Computed values

At the HISS level, SeTe3Zn4 [P4/mmm] shows a DOS within ~0.2 eV of E_F of 0.245 states/eV per atom.

At the HSE06 level, N3TaZr2 [C2/m] shows a calculated energy gap of 0.0 eV.

According to PBEsol, CsO3RbSn2 [R-3m] (-2.4% (10-10) biaxial strain) (remark: without LO-TO splitting) has a top zone-centre optical mode of 684 cm^-1.

At the PBEsol level, Li5PSe [P4/mmm] shows a bulk modulus B of 40 GPa.

According to r2SCAN, CuLaSn3 [I4mm] has a ρ_calc of 7.361 g cm⁻³, an average nearest-neighbor distance of 2.740 Å, a unit-cell edge length a of 4.983 Å, a c lattice constant of 10.15 Å and an avg. NN distance at the Cu site (5 neighbors) of 2.616 Å.

At the PET-OMAD-S (machine-learned potential) level, Cl6Li2RbY [R-3] ([0001], [1-100] shear strain component = +1.8%) (remark: without LO-TO splitting) shows a top zone-centre optical mode of 316 cm^-1.

According to HSE06, antiperovskite InLa3O has a lowest zone-centre optic mode frequency (negative when imaginary) of 86.71 cm^-1.

According to PBEsol, CrMoRuZr [P4mm] has a lowest zone-centre optic mode frequency (negative when imaginary) of 108.5 cm^-1.

At the PET-OMat-S (machine-learned potential) level, N2SeZr2 [P-3m1] shows a mean atomic volume of 15 A^3/atom.

Experiment gives unstrained Ag2BaSe4Si (tetragonal, I-42m) a band gap of 1.83 eV. At the PBEsol+D3(BJ) level, Ag2BaSe4Si [I-42m] (+1.5% (001) biaxial strain, out-of-plane dimension fixed) (remark: doubtful: the gap is so narrow that the bands may be crossed or inverted) shows a calculated energy gap of 0.1 eV.

At the r2SCAN-L level, IrMo2Rh [P4/mmm] shows a mean atomic volume of 15 A^3/atom.

At the optB88-vdW level, C5SiV4W2 [P3m1] (remark: doubtful: it includes the strain energy of another functional's geometry) shows a formation energy per atom of -0.2 eV atom⁻¹.

Experimentally, LaScO3 (Pnma) has a volume of 13.31 Å³/atom (diffraction). According to PET-OMAD-S+D3(BJ) (machine-learned potential), orthorhombic LaScO3 [Pnma] has a mean atomic volume of 13 A^3/atom.

At the r2SCAN level, CdMgSSe [R3m] shows a ρ_calc of 3.998 g cm⁻³, an average nearest-neighbor distance of 2.517 Å, a unit-cell edge length a of 4.175 Å, a c lattice constant of 40.90 Å and an avg. NN distance at the Mg site (4 neighbors) of 2.515 Å.

At the PBEsol level, MgLuAu2Zn2 [P-3m1] (on the lattice of MgLaAu2Zn2) shows a DOS within ~0.2 eV of E_F of 0.424 states/eV per atom, a Drude plasma energy ħω_p averaged over directions of 6.209 eV, an ab-plane unscreened plasma frequency of 6.493 eV, an ω_p ∥ c of 5.598 eV, a (ρλ)_avg over directions of 11.23 10⁻¹⁶ Ω m² and a (ρλ)_ab of 10.21 10⁻¹⁶ Ω m².

At the HSE06 level, PbS3SeSn3 [Cm] shows a hole eff. mass (directional harmonic avg.) of 0.140 m_e.

At the r2SCAN level, CuInPdY [F-43m] shows a calculated energy gap of 0.0 eV.

At the HSE12 level, Hf2In2N [R-3m] (under an applied pressure of 4 GPa) shows a mean atomic volume of 18 A^3/atom.

At the PBEsol level, AgCaGaY [F-43m] shows an elastic constant C44 of 42.91 GPa, a Drude plasma energy ħω_p averaged over directions of 4.587 eV, a (ρλ)_avg over directions of 13.02 10⁻¹⁶ Ω m², an isotropic Poisson ratio (VRH) of 0.294, a polycrystalline longitudinal sound velocity of 4.187 km s⁻¹ and a polycrystalline shear wave velocity of 2.262 km s⁻¹.

At the PBEsol+DMFT level, AgCoInPd [Pmmm] shows a calculated energy gap of 0.0 eV.

According to r2SCAN, Ga4P2AsSb [I-42m] has a lowest zone-centre optic mode frequency (negative when imaginary) of 85.50 cm^-1, a Tr(κ_L)/3 at 300 K of 29.23 W m⁻¹ K⁻¹, a phonon thermal conductivity κ_ph in the plane normal to c at 300 K of 30.59 W m⁻¹ K⁻¹, a lattice thermal conductivity κ_L along c at 300 K of 26.51 W m⁻¹ K⁻¹ and a direction-averaged lattice contribution to the thermal conductivity at 300 K with every element isotopically pure of 29.93 W m⁻¹ K⁻¹.

In the lab, CdSe (P63mc) at ambient pressure shows a volume of 28.05 Å³/atom (diffraction). According to PBEsol, wurtzite CdSe [P63mc] (under an applied pressure of 0.5 GPa) has a mean atomic volume of 28 A^3/atom.

According to r2SCAN+SOC, As2BiLa3 [Immm] has a formation energy per atom of -1.6 eV atom⁻¹.

According to PBEsol, CuAu2AgIn [P3m1] has a DOS within ~0.2 eV of E_F of 0.301 states/eV per atom.